Calculated properties

Calculations on CaAl₂HfO₆ in Imm2, No. 44 with HSE06@PBE yield a computed smallest direct gap of 6.053 eV.

With DFT (LDA), we obtain for InAl₂NP₂ in I4̄m2, No. 119 a computed smallest direct gap of 0.281 eV.

Calculations on Hf₂Zr₂SnS₁₀ in P3̄m1, No. 164 (biaxially strained by +1.5% in the (0001) plane) with DFT (LDA) yield a computed smallest direct gap of 1.225 eV.

With HSE06@PBE, we obtain for BaSrF₂Cl₂ in Imma, No. 74 ([001] axis strained by +1.5%, remaining dimensions unchanged) a computed smallest direct gap of 7.103 eV.

Calculations on SnZnO2 in P4mm with hybrid DFT (HSE06) yield a computed smallest direct gap of 2.609 eV.

Measurements on SrHfO3 (Pnma) find a band gap of 6.1 eV (film, spectroscopic ellipsometry). With GW (G₀W₀@PBE), we obtain for SrHfO3 in Pm-3m (on the lattice of SrTiO3) a computed smallest direct gap of 5.897 eV.

Calculations on ScGaN₂ in P3m1, No. 156 with GW (G₀W₀@PBE) yield a computed smallest direct gap of 3.024 eV.

With GW (G₀W₀@PBE), we obtain for hexagonal La₂O₂S a computed smallest direct gap of 4.981 eV.

With hybrid DFT (HSE06), we obtain for a nanosheet of Zr₂Se₃S a computed smallest direct gap of 1.254 eV.

With PBE+U, we obtain for CaGeO₃ perovskite in Pnma, No. 62 a computed smallest direct gap of 2.346 eV.

With PBE0, we obtain for LaI3 in P63/m a computed smallest direct gap of 3.831 eV.

Calculations on Y₃NbO₇ in Cmmm, No. 65 (at 5 GPa) with HSE06@PBE yield a computed smallest direct gap of 4.779 eV.

With DFT-PBE, we obtain for MgAl₂O₄ in R3m, No. 160 a computed smallest direct gap of 4.403 eV.

With HSE06@PBE, we obtain for LiCH₃O₃ in Pna2₁, No. 33 a computed smallest direct gap of 7.347 eV.

Experimentally, AgCd2GaS4 (Pmn21) has a band gap of 2.15 eV (300 K). With HSE06@PBE, we obtain for wurtz-stannite AgCd₂GaS₄ a computed smallest direct gap of 2.156 eV.

Calculations on MgCu2SnTe4 in I-4 with PBE+U yield a computed smallest direct gap of 0.196 eV.

With rev-vdW-DF2, we obtain for MoSeTe in P6̄m2, No. 187 (sheared by +1.8% between the [112̄0] and [11̄00] axes) a computed smallest direct gap of 0.516 eV.

Calculations on WMoTe4 in P-6m2 (-1.5% biaxial strain in the (0001) plane) with rev-vdW-DF2 yield a computed smallest direct gap of 1.019 eV.

Calculations on Pb₂CaI₆ in P3m1, No. 156 (biaxially strained by -0.75% in the (0001) plane) with DFT (LDA) yield a computed smallest direct gap of 2.098 eV.

With GW (G₀W₀@PBE), we obtain for RbAuSe in Cmcm, No. 63 (+4.5% equibiaxial strain in (001), other strain components zero) a computed smallest direct gap of 3.229 eV.

Calculations on YScInN₃ in Imm2, No. 44 (sheared by +1.8% between the [001] and [100] axes) with DFT-PBEsol yield a computed smallest direct gap of 1.458 eV.

Experimentally, CdS (P63mc) has a band gap of 2.4 eV (295 K). Calculations on CdS in P6₃/mmc, No. 194 with DFT (LDA) yield a computed smallest direct gap of 0.491 eV.

Calculations on Zn₃S₂Se in Cm, No. 8 with PBEsol+D3(BJ) yield a computed smallest direct gap of 1.649 eV.

With r²SCAN+D3(BJ), we obtain for Al₆N₅P in P6̄m2, No. 187 a computed smallest direct gap of 1.922 eV.

Measurements on unstrained CaF2 (Fm-3m) find a smallest direct gap of 12.1 eV (far-UV reflectance). Calculations on CaF₂ in Fm3̄m, No. 225 (+1% equibiaxial strain in (001), other strain components zero) with DFT-PBE yield a computed smallest direct gap of 7.203 eV.

Calculations on Al4PAs3 in R3m (+3% biaxial strain in the (0001) plane) with GW (G₀W₀@PBE) (remark: doubtful: the k-mesh, or the interpolation on it, may be too coarse) yield a computed smallest direct gap of 2.201 eV.

With DFT-PBEsol, we obtain for Cd4S3Se in Pm a computed smallest direct gap of 0.846 eV.

Experimentally, unstrained Al2O3 (α, R-3c) has a band gap of 8.8 eV (direct). With HSE06@PBE, we obtain for θ-Al₂O₃ in C2/m, No. 12 (biaxially strained by +2% in the (001) plane) a computed smallest direct gap of 6.402 eV.

Calculations on BaSrO₂ in R3̄m, No. 166 (sheared by +0.75% between the [0001] and [112̄0] axes) with HSE06@PBE yield a computed smallest direct gap of 3.992 eV.

Calculations on a sheet of As4Se4BrClI2 (+1.5% uniaxial strain along a shortest lattice vector) with HSEsol yield a computed smallest direct gap of 2.011 eV.

With AM05, we obtain for Mg₂CdZnO₄ in P4mm, No. 99 a computed smallest direct gap of 2.202 eV.

With GW (G₀W₀@PBE), we obtain for alpha-CsPbBr₃ (-1.5% uniaxial strain parallel to [110]) a computed smallest direct gap of 2.311 eV.